Within HSE06, BiY6Sb5 (space group C2/m) is found to have a theoretical band gap with SOC of 0.00 eV.
SrBa3B24 (space group P4/mmm) was studied in r2SCAN, where its bulk modulus equals 151 GPa.
Within r2SCAN+rVV10, Y4AsTe3 (space group Cmmm) is found to have a density of states at the Fermi level with spin-orbit coupling of 0.42 per eV per atom.
Within r2SCAN, Al3Ti2Zr3 (space group P6_3/mcm) is found to have a N_4d(E_F) of Zr in states/(eV·Zr atom) of 1.17, a N_3d(E_F) of Ti in states/(eV·Ti atom) of 1.12 and a N_3p(E_F) of Al in states/(eV·Al atom) of 0.50.
SnRb2Cl2F2 (space group I4/mmm) was studied in r2SCAN+rVV10, where its electron density-of-states effective mass equals 1.1 m_e, its effective conduction band density of states (300 K) equals 2.7e+19 cm^-3, its spacing of the two lowest CBs equals 0.00 eV, its m_h equals 0.51 m_e, its valence-band density-of-states effective mass equals 1.4 m_e and its effective density of states in the valence band at 300 K equals 4.2e+19 cm^-3.
Within r2SCAN, Fe2MnGe (space group P4/mmm) is found to have a total magnetic moment per atom of 1.85 Bohr magnetons per atom. Experimentally, Fe2MnGe (hexagonal DO19, P63/mmc) has a saturation moment per atom of 1.212 μB (5 K, vibrating sample magnetometry).
BiPd5Mg (space group P4/mmm) was studied in r2SCAN, where its DOS(E_F) equals 0.35 per eV per atom.
Within r2SCAN, ZnGdGe (space group P6_3/mmc) (remark: metallic, and in good metals electrons carry most of the heat) is found to have a K/μ of 1.37, a speed of longitudinal sound waves of 4.54 km s⁻¹, a shear-wave speed c_s of 2.76 km s⁻¹, a v_m of 3.05 km s⁻¹, a Debye temperature (Θ_D) of 331 K and a κ_min of 0.74 W/(m·K).